Simulation summary

With r2SCAN, we obtain for MgSb2(PO4)2(OH)2 (P1, no. 1) an enthalpy of formation of -1.94 eV/atom.
Calculations on Fe2NiB (I-4) with r2SCAN yield a ρ of 7.79 g/cm³, an energy above the convex hull of competing phases of 60 meV atom⁻¹, an E_coh of 5.19 eV/atom and an electronic density of states at the Fermi level N(E_F) of 0.60 per eV per atom.
In experiments on Sr2CuTeO6 (I4/m), the volume is 12.49 Å³/atom (diffraction). Calculations on double perovskite Sr2CuTeO6 with r2SCAN yield a V/N of 12.6 Å³/atom.
Calculations on Hf2(CN2)N2 (P-3m1, no. 164) with r2SCAN+rVV10 yield a V/N of 12.2 Å³/atom.
Experimentally, Co2Ge (hexagonal, P63/mmc) has a band gap of 0 eV (metallic, no gap). With PBEsol+DMFT at 600 K with a fixed double counting, paramagnetic, we obtain for hexagonal Co2Ge (double counting: fixed, bands: pbesol, kelvin: 600) a DMFT gap in the paramagnetic phase of 0.0 eV, a m*/m_band (DMFT) of 1.72, a Sommerfeld coefficient γ per formula unit from DMFT of 15.2 mJ/(mol K²), a max. long-lived local moment m_z (DMFT, PM phase) of 0.50 μB and a largest unscreened (instantaneous) local moment along one axis within DMFT of 1.49 μB.
Calculations on ScAlCO (P6_3mc, no. 186) with HSE06 yield a calculated direct band gap of 3.45 eV.
With r2SCAN, we obtain for La6MoO12 (R-3, no. 148) a ρ of 6.13 g/cm³, an energy above the convex hull of competing phases of 8 meV atom⁻¹ and an E_coh of 6.77 eV/atom.
Calculations on CsCl-type MgPd (Pm-3m, no. 221) with r2SCAN, harmonic yield a frequency of the lowest-lying optic mode at the Brillouin-zone centre (r²SCAN, imaginary taken as negative) of 243 cm⁻¹, a highest q = 0 phonon frequency from the analytic part of the r2SCAN dynamical matrix of 243 cm⁻¹, a lowest phonon frequency at cell-doubling wave vectors from r2SCAN (negative values denote imaginary modes) of 80 cm⁻¹, a largest imaginary phonon frequency (r2SCAN, given as negative, 0 if none) of 0 cm⁻¹, an ω_max (r2SCAN) of 315 cm⁻¹ and an average phonon frequency (r2SCAN) of 181 cm⁻¹.